Calculated properties

With WC, we obtain for Zn2Ba (space group C2/c) a calculated E_gap of 0.00 eV.
With RS-DDH+SOC, we obtain for Pb4SSe2Te (space group Imma) (Imma order with 46% unlike pairs) (remark: doubtful: the k-mesh, or the interpolation on it, may be too coarse) a calculated E_gap of 0.25 eV.
Calculations on Ba3V2O8 (space group C2/m) with HSE06 yield a calculated E_gap of 5.47 eV. As measured, Ba3V2O8 (R-3m) has a band gap of 3.8 eV (powder, diffuse reflectance).
With GGA-PBEsol, we obtain for Rh4Cr (space group I4/m) a calculated E_gap of 0.00 eV.
With DD-PBE0, we obtain for MgCaPH (space group R-3m) (+2% biaxial strain in the (0001) plane, other dimensions held) a calculated E_gap of 2.12 eV.
Calculations on C10H10I2N2Pd (space group C2/m) with r²SCAN+SOC yield a calculated E_gap of 1.82 eV.
Calculations on CsCl-type CoSi (space group Pm-3m) (+1.6% uniaxial strain along [001]) with r²SCAN+SOC yield a calculated E_gap of 0.00 eV.
Calculations on Tl2LaAcTe3Se (space group C2/m) (+1% biaxial strain in the (001) plane) with HSE06 yield a calculated E_gap of 1.86 eV.
Calculations on Ga2MgSrBaP4 (space group Cm) with mBEEF yield a calculated E_gap of 0.60 eV.
With HSE12, we obtain for CaBF5 (space group Pmn2_1) a calculated E_gap of 10.65 eV.
With DD-RSH-CAM, we obtain for Ag6SbNbS8 (space group P-4m2) a calculated E_gap of 3.54 eV.
With HSE06, we obtain for NbLu3O7 (space group Pnma) (on the lattice of La3NbO7) a calculated E_gap of 4.43 eV. As measured, unstrained NbLu3O7 (alloy, Fm-3m) has a band gap of 3.8 eV (absorption edge in optical transmission).
With LC-ωPBE, we obtain for Sr4N2HBr (space group R-3m) a calculated E_gap of 7.99 eV.
Calculations on InS (space group Pnnm) with HSE06 yield a calculated E_gap of 2.56 eV. In experiments on it, the band gap is 1.9 eV (orthorhombic).
With r²SCAN+rVV10, we obtain for C22F14 (space group P21/c) (-3% biaxial strain in the (010) plane) a calculated E_gap of 0.56 eV. Experiment gives C22F14 (P21/c) a band gap of 2.5 eV (film, 10 nm).
With LAK, we obtain for InB3N2P2 (space group Pmm2) a calculated E_gap of 0.00 eV.
With GGA-PBEsol, we obtain for MgHg2ZnTe4 (space group P-4m2) (on the lattice of CdHg2ZnTe4) a calculated E_gap of 0.31 eV.
With HSE06, we obtain for Zr3Cr2C2N3 (space group I4mm) a calculated E_gap of 0.00 eV.
With EV93, we obtain for PdScLiGe (space group P-43m) (-0.5% biaxial strain in the (111) plane) a calculated E_gap of 0.00 eV.
With HSE06, we obtain for InGa6N4As3 (space group R3m) (+0.5% biaxial strain in the (0001) plane) a calculated E_gap of 0.00 eV.
With r²SCAN, we obtain for Ga4TiO8 (space group C2/m) (+4.5% shear strain between [001] and [010]) a calculated E_gap of 2.97 eV.
With AM05, we obtain for Al8Y3Ca (space group R3m) (-1% biaxial strain in the (0001) plane) a calculated E_gap of 0.00 eV.
Calculations on Ti3Y5N8 (space group R-3m) with HSE06 yield a calculated E_gap of 0.00 eV.
Calculations on WMgBa2O6 (space group I4/mmm) with PBEsol0 yield a calculated E_gap of 4.94 eV.